DFT results

We ran DFT-PBEsol on Fe4NiAl2 [R-3m] (at 2 GPa) and found that its atomic volume is 11.2 Å³/atom.
When CoPtCu2Al4 [P4mm] is calculated with DFT-PBEsol, the atomic volume is 12.9 Å³/atom.
We ran rVV10 on C18H16O2 [P21/c] (remark: doubtful: the cell isn't fully relaxed) and found that its atomic volume is 8.7 Å³/atom.
We ran SevenNet-0 (machine-learned potential) on Y2Pd12BiSb [I4/mmm] and found that its atomic volume is 17.6 Å³/atom.
When Nb3Ru5Ni4 [Pmmm] is calculated with MACE-MPA-0 (machine-learned potential), the atomic volume is 13.8 Å³/atom.
We ran DFT-PBEsol on LuCuCdAs2 [P3m1] and found that its atomic volume is 21.1 Å³/atom.
When In3Al2P2N2As [Pm] (+2% uniaxial strain parallel to [001]) is calculated with DFT-r2SCAN, the atomic volume is 19.7 Å³/atom.
We ran DFT-PBEsol on ordered Hf0.5Zr0.5Si [P4/mmm] (+1% uniaxial strain parallel to [100]) and found that its atomic volume is 18.9 Å³/atom.
When Ag2CdSiS2Se2 [C2] (-1.6% uniaxial strain along [010]) is calculated with PET-OMat-S (machine-learned potential), the atomic volume is 24.4 Å³/atom.
When Mg2Ta2O7 [C2/m] is calculated with SG4, the atomic volume is 13.6 Å³/atom.
When Ca3BiClBr2 [P4/mmm] is calculated with DFT-r2SCAN, the atomic volume is 32.5 Å³/atom.
When ordered AlTe0.5Se0.5 [P3m1] is calculated with PBEsol+D3, the atomic volume is 26.9 Å³/atom.
When chalcopyrite copper gallium selenide ((110)-plane biaxial strain: +1.6%) is calculated with DFT-r2SCAN, the atomic volume is 22.3 Å³/atom. In the lab, unstrained CuGaSe2 (I-42d) shows a volume of 21.76 Å³/atom (293 K, diffraction).
We ran SevenNet-l3i5+D3(BJ) (machine-learned potential) on RbAuH2S2 [Pm] (remark: doubtful: it relaxed to a cell whose proportions differ from the given one's by over 8%) and found that its atomic volume is 20.6 Å³/atom.
When Ba4PbSeI2 [P2/m] is calculated with SevenNet-0 (machine-learned potential), the atomic volume is 46.5 Å³/atom.
When SnNi3 [I4/mmm] is calculated with SevenNet-l3i5 (machine-learned potential), the atomic volume is 13.0 Å³/atom. When SnNi3 (Fm-3m) is measured, the volume is 13.37 Å³/atom (diffraction).